DFT results

K2URuO6 (space group Fm-3m) by r2SCAN meta-GGA → intraband plasma frequency 1.42 eV, rms Fermi velocity ⟨v_F²⟩^(1/2) 2.01 ×10⁵ m/s, figure of merit ρ0λ 54.3 ×10⁻¹⁶ Ω m²
AuZn3 (space group Pm-3n) by r2SCAN meta-GGA → atomic volume 15.1 Å3/atom [expt.: volume 15.43 Å³/atom (diffraction)]
LaNi3Zn9 (space group C2/m) by r2SCAN meta-GGA → absorptive part of the interband relative permittivity at 0.5 eV 132, absorptive part of the interband relative permittivity at 0.75 eV 65, absorptive part of the interband relative permittivity at 1 eV 36, absorptive part of the interband relative permittivity at 1.25 eV 25, absorptive part of the interband relative permittivity at 1.5 eV 21, absorptive part of the interband relative permittivity at 2 eV 19
HfCr2Al4 (space group I4/mmm) by r2SCAN meta-GGA → αs (opaque sample) 47 %, daylight transmission at 10 nm thickness 23 %, width of the photon-energy range with hyperbolic dispersion 0.00 eV, mean ε2 over 800–2500 nm (interband only, no Drude term) 33